First-principles data

crystal & space group & measured & theory & remark & bulk modulus B0 [GPa] \\
\hline
orthorhombic Sr2Ca2Al6O13 & Fmm2 & - & SevenNet-l3i5 (machine-learned potential) & - & 86 \\
orthorhombic ordered AlAs0.125P0.125Sb0.75 & Amm2 & - & PET-OMAD-S+D3(BJ) (machine-learned potential) & - & 60 \\
corundum-type In2O3 & - & bulk modulus = 176 GPa (powder, room-temperature X-ray diffraction in a diamond anvil cell) & DFT-LDA & - & 175 \\
orthorhombic Al2GaAs3 & Cmc21 & - & GGA-PBE & - & 65 \\
Sc2AlGaO6 & Cm & - & SevenNet-0 (machine-learned potential) & - & 145 \\
TaNbW6Si6Ge2 & Fmm2 & - & PET-MAD-S 1.6 (machine-learned potential) & - & 194 \\
trigonal Al3PAsSb & P3m1 & - & GGA-PBEsol & - & 68 \\
Co2CrFe3O8 & R-3m & - & SevenNet-0 (machine-learned potential) & not the ground state & 126 \\